Computed values

BLYP predicts that ZrSi<sub>3</sub>C<sub>2</sub>Ge<sub>2</sub> (R3m) (pressure: 12 GPa) has an electronic density of states near the Fermi level (within about 0.2 eV) of 0.342 states/eV per atom.
DFT-LDA gives Ba<sub>2</sub>PCl (R-3m) (+1.5% uniaxial deformation along [1-100]) a lowest zone-centre optic mode frequency (negative when imaginary) of 76.65 cm⁻¹.
DFT (PBEsol) predicts that TiGaSb (Fdd2) has a maximum first-shell Ti–neighbour separation r<sub>max</sub> of 3.460 Å.
DFT (PBEsol) gives CoRhAs (P-62m) (pressure: 2 GPa) a volume of 13.2 A^3/atom. In experiments on CoRhAs (Pnma) at ambient pressure, the volume is 12.99 Å³/atom (diffraction).
DFT (PBEsol) predicts that a freestanding sheet of GeSSe (remark: doubtful: it includes the strain energy of another functional's geometry) has an E<sub>form</sub> of -0.20 eV per atom.
PET-OMat-S (machine-learned potential) gives Li<sub>2</sub>Pt<sub>7</sub>Pd<sub>7</sub> (Cm) (+1.6% equibiaxial strain in (010)) an elastic strain energy of 6.621 meV per atom and an average of the two in-plane principal stresses (tension taken as positive) of 4.367 GPa.
DFT (PBEsol) gives GaAlB<sub>2</sub>N<sub>4</sub> (P3m1) (under biaxial strain of +1.5% in the (0001) plane, other dimensions fixed) an average distance from each atom to its closest neighbor of 1.684 Å, a min. B–1NN distance of 1.515 Å and a maximum first-shell B–neighbour separation r<sub>max</sub> of 1.757 Å.
HSE06@PBE predicts that Ga<sub>2</sub>PAs (Pmn2<sub>1</sub>) (+2.4% uniaxial deformation along [010]) has a computed electronic band gap of 1.79 eV. Measurements on unstrained GaP0.5As0.5 (alloy, F-43m) find a band gap of 2.05 eV.
r2SCAN meta-GGA predicts that Y3In2Al2GaN8 (Cm) (+1.2% uniaxial strain along [100]) has a volume of 12.3 A^3/atom.
DFT (PBEsol) gives Nb<sub>2</sub>CN (P-3m1) (P-3m1 atomic arrangement with 25% mixed pairs) an electronic density of states near the Fermi level (within about 0.4 eV) of 0.399 states/eV per atom and a relative energy taking the P-3m1 atomic ordering with 8% unlike-species pairs as zero of -24.07 meV per atom.
r2SCAN+rVV10 predicts that HfWO<sub>5</sub> (I4mm) has a m<sub>e</sub>* of 0.48 m_0.
PET-OMat-S+D3(BJ) (machine-learned potential) gives FeB<sub>2</sub> (Pnma) (-1% equibiaxial strain in (010)) a lowest zone-centre optic mode frequency (negative when imaginary) of 229.0 cm⁻¹.
r2SCAN meta-GGA gives SrCaO<sub>2</sub> (R-3m) (uniaxial [0001] strain of +2.4%, laterally clamped) a computed minimum direct energy gap of 4.133 eV.
PET-MAD-S 1.6 (machine-learned potential) predicts that Sr<sub>2</sub>HfTiO<sub>6</sub> (P4/mmm) (under biaxial strain of -2.4% in the (001) plane, other dimensions fixed) has an elastic strain energy of 22.02 meV per atom and an average of the two in-plane principal stresses (tension taken as positive) of -12.09 GPa.
PET-OMat-S (machine-learned potential) gives ZrTi<sub>6</sub>PtSi<sub>8</sub> (Pm) (+2.25% uniaxial deformation along [001]) a volume of 15.5 A^3/atom.
DFT-LDA predicts that MnFe<sub>2</sub> (P-3m1) (under biaxial strain of -4.5% in the (0001) plane, other dimensions fixed) has an average distance from each atom to its closest neighbor of 2.293 Å, a min. Mn–1NN distance of 2.293 Å and a maximum first-shell Mn–neighbour separation r<sub>max</sub> of 2.366 Å.
DFT (PBE) predicts that Pd<sub>6</sub>Ge<sub>2</sub>Si (P-62m) (+2.4% equibiaxial strain in (0001)) has a strain component in the direction normal to (0001) of -4.067 %.
r2SCAN meta-GGA predicts that Fe<sub>3</sub>O<sub>4</sub> (F-43m) has a magnetic moment per atom of 1.29 Bohr magnetons per atom. Experiment gives Fe3O4 (magnetite) a saturation moment per atom of 0.586 μB (saturation moment per formula unit, 0 K).
DFT (PBEsol) predicts that Co2GeSi (P21/m) has an electronic density of states near the Fermi level (within about 0.2 eV) of 0.601 states/eV per atom, an electron spin polarization in an energy window around E<sub>F</sub> of -23.09 % and a maximum site-projected spin moment of 0.305 μB.
DFT (PBE) predicts that Fe<sub>3</sub>Cd<sub>9</sub>Si (P6<sub>3</sub>/mmc) has a unit-cell edge length a of 8.237 Å and a c lattice constant of 8.199 Å.
r2SCAN meta-GGA gives Ge<sub>5</sub>Si<sub>3</sub> (P3m1) a computed electronic band gap of 0.54 eV.
DFT (PBE) gives Sn<sub>2</sub>Pd<sub>3</sub>Ge (R-3m) a volume of 18.6 A^3/atom.
EAM (force field) gives Fe2Co3Cu3 (P4mm) a bulk modulus B<sub>0</sub> of 136 GPa.
DFT (PBEsol) gives a freestanding sheet of HfNBr (biaxial strain ε<sub>∥</sub> = +3%) a lowest zone-centre optic mode frequency (negative when imaginary) of 49.94 cm⁻¹.